Computed values

In experiments on InSb (F-43m), the volume is 33.98 Å³/atom (diffraction). PET-OMat-S+D3(BJ) (machine-learned potential) gives wurtzite InSb a mean atomic volume of 35.1 A^3/atom.

PBEsol gives zinc-blende SiGe in F4̄3m a mean atomic volume of 21.2 A^3/atom.

PBE predicts that C1 Co2 Se1 in Pmn2₁ has a mean atomic volume of 12.0 A^3/atom.

PBEsol gives Hf1 Se4 Zr1 in P4̄m2 (P = 2 GPa) a mean atomic volume of 22.6 A^3/atom.

LDA predicts that O6 Sn1 Sr2 Ti1 in I4/m (biaxially strained by -0.5% in the (100) plane) has a mean atomic volume of 12.2 A^3/atom.

PBEsol predicts that CoNi3 in I4/mmm has a mean atomic volume of 10.4 A^3/atom.

In the lab, unstrained Al1 N1 (P63mc) shows a volume of 10.43 Å³/atom (diffraction). PBE predicts that Al1 N1 in Fm3̄m (biaxially strained by -3% in the (110) plane) has a mean atomic volume of 8.0 A^3/atom.

GFN1-xTB (tight binding) gives Nb1 Se4 W1 in P6̄m2 (-4.5% [11̄00] uniaxial strain) a mean atomic volume of 17.8 A^3/atom.